PET-OMat-S (machine-learned potential) gives Cd2Hg2SeTe3 in Ima2 an aggregate shear-wave velocity V_S of 1.417 km/s and a Θ_D (elastic) of 144.7 K.

r2SCAN meta-GGA gives Mn2SnSe4 in I-42m (on the lattice of Mn2GeSe4) (remark: doubtful: it relaxed to a cell whose proportions differ from the given one's by over 8%) an aggregate shear-wave velocity V_S of 1.578 km/s and a Θ_D (elastic) of 177.2 K.

DFT-LDA predicts that Ca₂Ge₄S₃Se₃ in No. 10 has an aggregate shear-wave velocity V_S of 3.194 km/s and a Θ_D (elastic) of 379.7 K.

DFT (PBEsol) gives AlC₂Cr₂Mo in No. 194 an aggregate shear-wave velocity V_S of 4.333 km/s and a Θ_D (elastic) of 646.3 K.

PET-OMat-S (machine-learned potential) predicts that CdHgSeTe in No. 42 has an aggregate shear-wave velocity V_S of 1.466 km/s and a Θ_D (elastic) of 152.1 K.

DFT (PBEsol) gives AuCuPtSc in No. 47 (at the lattice parameters of ScPtNiCu) an aggregate shear-wave velocity V_S of 2.141 km/s and a Θ_D (elastic) of 301.0 K.

DFT (PBEsol) gives AlGaN₄Sc₂ in No. 8 an aggregate shear-wave velocity V_S of 5.248 km/s and a Θ_D (elastic) of 800.8 K.

r2SCAN meta-GGA predicts that CaAgAs in I41md has an aggregate shear-wave velocity V_S of 1.665 km/s and a Θ_D (elastic) of 195.8 K. As measured, CaAgAs (P-62m) has a Debye temperature of 278 K (single crystal, calorimetric, low-temperature Cp/T fit with T^3 and T^5 terms).

r2SCAN meta-GGA gives CoGeV in No. 186 an aggregate shear-wave velocity V_S of 3.243 km/s and a Θ_D (elastic) of 458.8 K.

DFT (PBEsol) gives Al₅As₃P₂ in No. 119 an aggregate shear-wave velocity V_S of 3.618 km/s and a Θ_D (elastic) of 428.6 K.

r2SCAN meta-GGA predicts that Al₅Cu₃NiRu in No. 99 (remark: doubtful) has an aggregate shear-wave velocity V_S of 3.698 km/s and a Θ_D (elastic) of 523.9 K.

r2SCAN meta-GGA gives FeMnNiPt in No. 44 (remark: doubtful: it relaxed to a cell whose proportions differ from the given one's by over 8%) an aggregate shear-wave velocity V_S of 2.326 km/s and a Θ_D (elastic) of 329.5 K.

MACE-MPA-0 (machine-learned potential) gives Hf₆NO in No. 143 an aggregate shear-wave velocity V_S of 2.222 km/s and a Θ_D (elastic) of 286.7 K.

DFT (PBEsol) gives Ba₃O₁₀SrTi₄ in No. 139 an aggregate shear-wave velocity V_S of 3.673 km/s and a Θ_D (elastic) of 506.8 K.

MACE-MPA-0 (machine-learned potential) predicts that CoF₆GaRb in No. 162 has an aggregate shear-wave velocity V_S of 1.890 km/s and a Θ_D (elastic) of 241.4 K.

DFT (PBEsol) predicts that Eu₃Pt₄Sc in No. 123 has an aggregate shear-wave velocity V_S of 1.599 km/s and a Θ_D (elastic) of 195.3 K.